Computed values

Q: What does HSE06 give for a (010) slab of Pb$_2$HgO$_2$Cl$_2$ (C2/m, monoclinic) (5.8 Å thick film)?
A: The electron affinity is 2.95 eV.

Task: estimate the DD-RSH-CAM result for a neutral As vacancy (next to 3 Al and 1 In) in InAl5N4As2 (R3) (48-atom cell).
Answer: calculated widest gap near the Fermi level 1.464 eV, calculated gap between filled and empty levels 1.464 eV, net spin moment of the cell 1 μB and largest spin moment on one atom 0.275 μB

Q: What does r2SCAN give for KV2Br6 (P-31m)?
A: The density of states within about 0.4 eV of the Fermi level is 0.605 states/eV per atom, the spin polarisation near the Fermi level is 100 % and the largest spin moment on one atom is 2.345 μB.

Task: estimate the optPBE-vdW result for a neutral phosphorus-on-palladium antisite (site 1 of 3) in MgPd$_3$P (P$\bar{1}$, triclinic) (30-atom supercell, referenced to the pure elements) (remark: doubtful: it includes the strain energy of another functional's geometry).
Answer: formation energy 1.43 eV

Q: What does LDA give for Ca$_3$Mg$_5$C$_{16}$ (Fmmm, orthorhombic) (remark: doubtful: it includes the strain energy of another functional's geometry)?
A: The energy of mixing from MgC2 and CaC2 in the P42/mnm structure is 12.84 meV/atom.

Q: What does PBEsol give for the neutral scandium vacancy in ScHf$_2$Pt$_2$ (P4/mbm, tetragonal) (periodic cell with 30 atoms)?
A: The density of states within about 0.4 eV of the Fermi level is 0.846 states/eV per atom.

Task: estimate the HSE06 result for a neutral O vacancy in LiVO2 (I41/amd) (32-atom cell).
Answer: density of states within about 0.4 eV of the Fermi level 0.022 states/eV per atom, net spin moment of the cell 0.001 μB and largest spin moment on one atom 1.615 μB

Task: estimate the PBEsol result for the (10-10) surface of BaPdO3 (P63mc) (19.6 Å film).
Answer: surface energy 0.49 J/m2

Q: What does PBEsol give for Co$_3$PtNi$_3$ (P6$_3$/m, hexagonal)?
A: The magnetic moment is 1.09 μB/atom.

Q: What does HSE06 give for substitutional boron on the carbon site (next to 4 Si) in Ge$_3$Si$_{11}$C$_2$ (P1, triclinic) (1/4 substitution)?
A: The density of states within about 0.4 eV of the Fermi level is 0.074 states/eV per atom.

Task: estimate the r2SCAN result for the (10-10) surface of La3CrAl3Ge2 (P-62m) (18.6 Å film).
Answer: work function 2.60 eV

Q: What does r2SCAN give for a (0001) film of Mg4IrCu2 (about 14 Å thick (on the ordered crystal's own axes), with Cd for the outermost Mg)?
A: The work function is 4.00 eV.

Q: What does optPBE-vdW give for a (11$\bar{2}$0)-oriented slab of NbRuCo (~8 Å thick)?
A: The density of states within about 0.2 eV of the Fermi level is 0.795 states/eV per atom.

Q: What does PBEsol give for TiNbMo (P3m1)?
A: The lowest optical phonon at the zone centre (negative if imaginary) is 170.4 cm⁻¹.

Task: estimate the r2SCAN result for MoWRu6Ge8 (R3).
Answer: density of states within about 0.4 eV of the Fermi level 0.561 states/eV per atom and energy of mixing from WRu3Ge4 and MoRu3Ge4 in the R3 structure -2.910 meV/atom

In the lab, VO2 (P21/c) shows a volume of 9.79 Å³/atom (diffraction).
Task: estimate the r2SCAN result for VO$_2$ (P$\bar{1}$, triclinic).
Answer: volume 11.7 Å³/atom

Q: What does HSE06 give for a neutral tantalum-on-molybdenum antisite in Ta$_3$Mo (I4/mmm, tetragonal) (periodic cell with 32 atoms)?
A: The density of states within about 0.4 eV of the Fermi level is 0.897 states/eV per atom.

Q: What does PBEsol+D3 give for Al$_2$SeSCl$_2$ (Pm, monoclinic)?
A: The calculated band gap is 3.34 eV.

Q: What does GAM give for a (100)-oriented slab of RbMgAgTe$_2$ (~9 Å thick)?
A: The ionization potential is 4.05 eV.

Q: What does LDA give for a (10$\bar{1}$0) slab of ZrTiN$_2$ (P$\bar{3}$m1, trigonal) (6.3 Å thick film) (remark: doubtful: it includes the strain energy of another functional's geometry)?
A: The surface energy is 3.09 J/m2.

Q: What does MACE-MPA-0 (machine-learned potential) give for substitutional germanium on the silicon site in ScPdSi (Pnma, orthorhombic) (1/8 substitution)?
A: The substitution energy is 0.16 eV.

Q: What does PBEsol+D3(BJ) give for the (101) surface of BaBe2N2 (I4/mcm) (9.3 Å film)?
A: The electron affinity is 1.78 eV.

Q: What does PBEsol give for a (001) slab of BaSr$_2$Pd (Cmcm, orthorhombic) (5.2 Å thick film)?
A: The density of states within about 0.2 eV of the Fermi level is 0.991 states/eV per atom.

Q: What does MS0 give for a (010) film of LaIrAl (about 8 Å thick (on the ordered crystal's own axes))?
A: The work function is 3.06 eV.

Q: What does r²SCAN+D3(BJ) give for HgSrO$_2$ (R$\bar{3}$m, rhombohedral)?
A: The hole mass (harmonic mean over directions) is 1.261 m_e.

Q: What does PET-MAD-S 1.6 (machine-learned potential) give for a neutral S vacancy (next to 6 Pb) in SnPbS2 (Pmmm) (24-atom cell, from the pure elements)?
A: The formation energy is 2.80 eV.

Task: estimate the HSE06 result for a (10$\bar{1}$1) slab of Sr$_2$Ca$_2$Zn$_3$ (R$\bar{3}$m, rhombohedral) (8.9 Å thick film).
Answer: density of states within about 0.2 eV of the Fermi level 0.460 states/eV per atom

Task: estimate the HSE12 result for substitutional tin on the molybdenum site in Mo$_2$GaC MAX phase (1/16 substitution).
Answer: density of states within about 0.4 eV of the Fermi level 0.400 states/eV per atom

Q: What does PBEsol give for a (001) slab of In$_2$SnO$_5$ (Cmcm, orthorhombic) (10.5 Å thick film)?
A: The ionization potential is 7.14 eV.

Task: estimate the PBEsol result for CdMg$_2$ZnTe$_4$ (Pmm2, orthorhombic).
Answer: volume 32.2 Å³/atom

Task: estimate the HSE06 result for As substituting for P in KGaPH (P3m1) (16.7% As).
Answer: calculated widest gap near the Fermi level 2.456 eV and calculated gap between filled and empty levels 2.456 eV

Task: estimate the HSE06 result for substitutional lead on the barium site (site 2 of 3) in Ba$_5$Hf$_4$S$_{13}$ (I4/mmm, tetragonal) (1/10 substitution).
Answer: calculated widest gap near the Fermi level 1.392 eV and calculated gap between filled and empty levels 1.392 eV